Calculated properties

Q: What does MACE-MPA-0 (machine-learned potential) give for Na2La2Sb2O (space group Imm2)?
A: The VRH shear modulus G is 25.01 GPa and the Young's modulus (Voigt–Reuss–Hill average) is 63.96 GPa.

Task: estimate the MACE-MPA-0+D3(BJ) (machine-learned potential) result for FeAs2 (space group Pnnm).
Answer: VRH shear modulus G 116.5 GPa, Young's modulus (Voigt–Reuss–Hill average) 283.0 GPa, Poisson's ratio (Hill) 0.215, polycrystalline longitudinal sound velocity 6.362 km s⁻¹, polycrystalline shear wave velocity 3.834 km s⁻¹ and Debye temperature from elastic constants 519.2 K
Measurements on it find a Debye temperature of 510 K (single crystal, calorimetric, specific heat).

Q: What does PET-OMAD-S (machine-learned potential) give for PbGe7 (lead germanide) (space group P3m1)?
A: The VRH shear modulus G is 28.06 GPa, the Young's modulus (Voigt–Reuss–Hill average) is 71.85 GPa, the stiffness matrix element C11 is 92.90 GPa, the stiffness matrix element C12 is 37.54 GPa, the stiffness matrix element C13 is 29.04 GPa and the stiffness matrix element C33 is 114.3 GPa.

Q: What does SevenNet-l3i5 (machine-learned potential) give for La2YLuO6 (lanthanum yttrium lutetium oxide) (space group P3m1)?
A: The VRH shear modulus G is 23.99 GPa, the Young's modulus (Voigt–Reuss–Hill average) is 67.67 GPa, the stiffness matrix element C11 is 198.3 GPa, the stiffness matrix element C12 is 136.8 GPa, the stiffness matrix element C13 is 89.41 GPa and the stiffness matrix element C33 is 145.3 GPa.